First-principles data

PBEsol run on SrSnPb2 (P4/mmm) finished: calculated band gap = 0.00 eV
PW91 run on Ta3Co8Al (R3m) finished: calculated band gap = 0.00 eV
revPBE run on AgInOS (P3m1) finished: calculated band gap = 0.00 eV
B3PW91 run on K4AgAuSbAs (Cm), -0.75% biaxial strain in the (001) plane finished: calculated band gap = 1.99 eV
GW (G0W0 from PBE) run on rock salt barium monotelluride (Fm-3m), -1.2% uniaxial strain along [001] finished: calculated band gap = 2.60 eV
HSE06 run on elemental selenium (P3121), +0.75% biaxial strain in the (0001) plane finished: calculated band gap = 1.16 eV; vs measured: unstrained Se (P3121): band gap 1.8 eV (298 K)
AM05 run on Na6CTe (R-3m) finished: calculated band gap = 0.00 eV
HSE06@PBE run on anatase-type SnO2 (I41/amd) finished: calculated band gap = 3.25 eV; vs measured: SnO2 (tetragonal): band gap 3.6 eV (bulk value)
PBEsol run on BaCaAs (I4/mmm) finished: calculated band gap = 0.00 eV
HSE06@PBE run on ordered GeSe0.5S0.5 (Pmc21), +2.4% biaxial strain in the (001) plane finished: calculated band gap = 1.78 eV; vs measured: unstrained GeSe0.5S0.5 (alloy, Pnma): band gap 1.38 eV (polarised absorption and photoreflectance)
PBE0@PBE run on α-zirconium nitride bromide finished: calculated band gap = 3.76 eV
PBEsol run on Na2SrV4O12 (P4/nbm), +3% uniaxial strain along [110], other dimensions held finished: calculated band gap = 3.00 eV